PET-OMat-S (machine-learned potential) run on InGeSb (R3m) finished: bulk modulus = 25 GPa
MACE-MPA-0 (machine-learned potential) run on FeGa2Ti6 (P-62m, no. 189) finished: bulk modulus = 110 GPa
MACE-MPA-0 (machine-learned potential) run on Al4GdIn2Y (P4/mmm, no. 123) finished: bulk modulus = 63 GPa
HSE06+D3 run on CO2 (P42/mnm, no. 136) finished: bulk modulus = 6 GPa [observed: CO2 (I, Pa-3): bulk modulus = 6.1 GPa]
LDA run on B2 PuTe finished: bulk modulus = 77 GPa [observed: PuTe (Fm-3m): bulk modulus = 34 GPa (high-pressure X-ray diffraction)]
MACE-MPA-0 (machine-learned potential) run on AlAs3In5Sb3 (Amm2, no. 38) finished: bulk modulus = 45 GPa
SevenNet-0 (machine-learned potential) run on AgIn2LiSe4 (Ama2, no. 40) finished: bulk modulus = 32 GPa
MACE-MPA-0 (machine-learned potential) run on Mg3N4W (I-42m, no. 121) finished: bulk modulus = 126 GPa
PET-MAD-S 1.6 (machine-learned potential) run on rock-salt TaC (Fm-3m) finished: bulk modulus = 256 GPa [observed: bulk modulus = 344 GPa (room-temperature experiment of Brown et al. 1966)]
HSE06 run on Ta5Ti2W (P-4m2, no. 115) finished: bulk modulus = 201 GPa
MACE-MPA-0 (machine-learned potential) run on GaHfS2 (R-3m, no. 166) finished: bulk modulus = 21 GPa
SevenNet-0 (machine-learned potential) run on Ga4Al3PAs6 (R3m) finished: bulk modulus = 66 GPa